First-principles data

MACE-MPA-0+D3(BJ) (machine-learned potential) gives Ti2ZrS6 (P-3m1) a bulk modulus of 43 GPa.

r2SCAN predicts that the Li-Cd compound Li3Cd (Fm-3m, no. 225) has a bulk modulus of 23 GPa.

LDA gives fcc gold a bulk modulus of 196 GPa. Experiment gives it a bulk modulus of 173.5 GPa (single crystal, from literature single-crystal elastic constants).

MACE-MPA-0 (machine-learned potential) predicts that the Co-Ni-Al compound CoNi7Al8 (Pmmm, no. 47) has a bulk modulus of 173 GPa.

PBEsol gives WN (tungsten mononitride) (P63mc, no. 186) a bulk modulus of 321 GPa. In experiments on WN (P-6m2), the bulk modulus is 342 GPa (powder, hydrostatic volume compression).

PET-OMat-S (machine-learned potential) gives Al2InP2As (I-4m2, no. 119) a bulk modulus of 70 GPa.

rev-vdW-DF2 predicts that MoWS2Te2 (P-6m2, no. 187) has a bulk modulus of 51 GPa.

PBE gives TaNbN (P3m1) a bulk modulus of 252 GPa.